In the lab, MgTi2O5 (Cmcm) shows a volume of 11.37 Å³/atom (diffraction). When karrooite (magnesium dititanate) is calculated with r²SCAN, the average volume per atom is 11.4 A^3/atom.

When FePS3 (C2/m) is measured, the volume is 19.73 Å³/atom (diffraction). We ran PBE+U on iron phosphorus trisulfide (space group C2/m) and found that its average volume per atom is 23.5 A^3/atom.